Computed values

HSE06 run on Gd₃Y₁₃O₂₃ (space group P1) finished: calculated energy gap = 1.6 eV
r2SCAN run on TiSn₂ (space group I4/mmm) finished: calculated energy gap = 0.0 eV
r2SCAN run on Mg₃FeInN₄ (space group P2/m) finished: calculated energy gap = 1.5 eV
r2SCANh run on CoAlO₃ (space group R3̄) finished: calculated energy gap = 3.7 eV
r2SCAN+rVV10 run on RePdP2 (space group P21/m) finished: calculated energy gap = 0.0 eV
HSE06 with spin-orbit coupling run on Na₂Ba₂Ag₂Pb₃Bi₂Te₇ (space group P3m1) finished: calculated energy gap = 0.3 eV
r2SCAN run on Bi2Pt2O7 (space group Fd-3m) finished: calculated energy gap = 1.0 eV
r2SCAN+U run on Li₂CrO₃ (space group Fddd) finished: calculated energy gap = 0.9 eV
r2SCAN run on Sr₃Y₂Sb₄ (space group P2₁/m) finished: calculated energy gap = 0.0 eV
revTPSS run on Sr₄Ti₃VN₈ (space group P4mm) finished: calculated energy gap = 0.0 eV
r2SCAN run on ZrSiO₄ (space group I4₁/amd) finished: calculated energy gap = 5.2 eV [measured: band gap = 7.1 eV (estimate from synchrotron-excited luminescence spectra)]
r2SCAN run on MoO (space group P1̄) finished: calculated energy gap = 0.0 eV
r2SCAN run on Rh₇IrAl₈ (space group Pm3̄m) finished: calculated energy gap = 0.0 eV
HSE06 run on SrZrNSF (space group P4/nmm) finished: calculated energy gap = 2.5 eV
G0W0 with spin-orbit coupling run on AcInSe2 (space group I41/amd) finished: calculated energy gap = 1.1 eV
r2SCAN run on hexagonal tungsten bronze-type AlF₃ finished: calculated energy gap = 8.9 eV [measured: AlF3 (R-3c): band gap = 11.0 eV (approximate value)]